{"formula": "Ag₂CdSiSSe₃", "sg": "Cm, monoclinic", "xc": "SevenNet-0 (machine-learned potential)", "volume [Å³/atom]": 25.7}
{"formula": "ZrAg₄", "sg": "I4/m, tetragonal", "xc": "HSE", "volume [Å³/atom]": 18.2}
{"formula": "Ba₂TiTaO₆", "sg": "P4/mmm, tetragonal", "xc": "GGA-PBEsol", "volume [Å³/atom]": 13.1}
{"formula": "BaSrMg₄Ag₆", "sg": "P6/mmm, hexagonal", "xc": "GGA-PBEsol", "volume [Å³/atom]": 22.6}
{"formula": "In₄PBi₂Sb", "sg": "P4̄m2, tetragonal", "xc": "HSE", "volume [Å³/atom]": 34.0}
{"formula": "In4NSb3", "sg": "Pmm2", "xc": "optB88-vdW", "volume [Å³/atom]": 30.5}
{"formula": "B8 magnesium telluride", "case": "(112̄0) plane strained biaxially by -3%", "experiment": "unstrained MgTe (P63mc): volume = 32.42 Å³/atom (diffraction)", "xc": "r²SCAN", "volume [Å³/atom]": 25.4}
{"formula": "NaMgBiO₄", "sg": "I4̄, tetragonal", "case": "at p = 20 GPa", "xc": "optB88-vdW", "volume [Å³/atom]": 11.3}